CuIn (P4/nmm)
functional: rev-vdW-DF2
volume: 18.4 Å³ per atom

ThCr2Si2-type Co2ScSi2
functional: DFT (LDA)
volume: 13.0 Å³ per atom

Hf3ZrN4 (Pm-3m)
functional: DFT-PBEsol
volume: 11.5 Å³ per atom

hcp Re
functional: PET-OMAD-S (machine-learned potential)
volume: 14.6 Å³ per atom
expt.: volume 14.71 Å³/atom (diffraction)

AlNi (R-3m)
functional: PET-OMat-S (machine-learned potential)
volume: 12.6 Å³ per atom
expt.: AlNi (Pm-3m): volume 11.96 Å³/atom (diffraction)

face-centered cubic Pt, biaxial ε∥ = +1.2%, (001) plane
functional: DFT-PBE
volume: 15.8 Å³ per atom
expt.: unstrained Pt (Fm-3m): volume 15.08 Å³/atom (diffraction)

Si2VZr (P4/mmm)
functional: DFT-r2SCAN
volume: 17.2 Å³ per atom

BNi (Cmcm), biaxial ε∥ = +1%, (001) plane
functional: rev-vdW-DF2
volume: 8.1 Å³ per atom
expt.: unstrained BNi (Cmcm): volume 8.02 Å³/atom (diffraction)

half-Heusler GeNiTi, at a pressure of 6 GPa
functional: DFT-r2SCAN
volume: 14.3 Å³ per atom

Al3NP2 (P3m1), -1.6% biaxial strain in the (11-20) plane
functional: PET-OMat-S (machine-learned potential)
volume: 16.9 Å³ per atom

wurtzite TeZn, +1.6% uniaxial strain parallel to [0001]
functional: PET-OMAD-S+D3(BJ) (machine-learned potential)
volume: 27.2 Å³ per atom
expt.: unstrained TeZn (P63mc): volume 27.59 Å³/atom (diffraction)

antifluorite Na2S (Fm-3m), at a pressure of 2 GPa
functional: DFT-PBEsol
volume: 21.5 Å³ per atom
expt.: Na2S (Fm-3m) at ambient pressure: volume 23.39 Å³/atom (diffraction)

ordered Al0.25Ga0.75Sb (P-43m)
functional: DFT (LDA)
volume: 27.9 Å³ per atom

Mg2O3Zn (P-3m1)
functional: DFT-PBEsol
volume: 9.5 Å³ per atom

ordered Na0.75Li1.25O (P-43m)
functional: PET-OMAD-S (machine-learned potential)
volume: 10.5 Å³ per atom

stannite-type CdCu2GeTe4
functional: DFT-r2SCAN
volume: 28.7 Å³ per atom

NSr2 (R-3m)
functional: DFT-r2SCAN
volume: 29.8 Å³ per atom

NaCl-type HLi
functional: TPSS
volume: 7.5 Å³ per atom
expt.: volume 8.45 Å³/atom (diffraction)

CaGeO3 (R-3c)
functional: rSCAN
volume: 14.3 Å³ per atom
expt.: CaGeO3 (Pnma): volume 10.32 Å³/atom (diffraction)

hcp Zr, biaxial ε∥ = +2%, (0001) plane
functional: DFT-PBE
volume: 23.9 Å³ per atom
expt.: unstrained Zr (P63/mmc): volume 23.28 Å³/atom (diffraction)

AsNbSi (P4/nmm), biaxial ε∥ = +2%, (001) plane
functional: DFT-PBE
volume: 16.8 Å³ per atom
expt.: unstrained AsNbSi (P4/nmm): volume 16.04 Å³/atom (diffraction)

LaP2Ru2 (I4/mmm)
functional: PET-MAD-S 1.6 (machine-learned potential)
volume: 18.1 Å³ per atom

Ag (Fm-3m)
functional: DFT-PBE
volume: 17.8 Å³ per atom
expt.: volume 17.06 Å³/atom (diffraction)

TiS2 (I41/amd)
functional: DFT-PBEsol
volume: 18.9 Å³ per atom
expt.: TiS2 (C2/m): volume 39.12 Å³/atom (diffraction)

MgZnO2 (P-6m2)
functional: CHGNet 0.3.0 (machine-learned potential)
volume: 11.6 Å³ per atom

fcc Al
functional: SCAN
volume: 16.1 Å³ per atom
expt.: volume 16.60 Å³/atom (diffraction)

InP3 (R-3m)
functional: PET-MAD-S 1.6 (machine-learned potential)
volume: 20.4 Å³ per atom
expt.: volume 19.79 Å³/atom (diffraction)

ordered Sc0.5Ga0.5N (P3m1), biaxial ε∥ = +3%, (0001) plane
functional: RPBE
volume: 13.9 Å³ per atom

fcc Pd, biaxial ε∥ = -3%, (001) plane
functional: PET-OMat-S (machine-learned potential)
volume: 15.1 Å³ per atom
expt.: unstrained Pd (Fm-3m): volume 14.71 Å³/atom (diffraction)

YNi2P2 (I4/mmm)
functional: PET-OMat-S (machine-learned potential)
volume: 14.1 Å³ per atom

A15 PtV3
functional: DFT-PBEsol
volume: 13.4 Å³ per atom
expt.: volume 13.89 Å³/atom (diffraction)

ordered Al0.5Ga0.5Sb (P-4m2)
functional: r2SCAN+D3(BJ)
volume: 28.8 Å³ per atom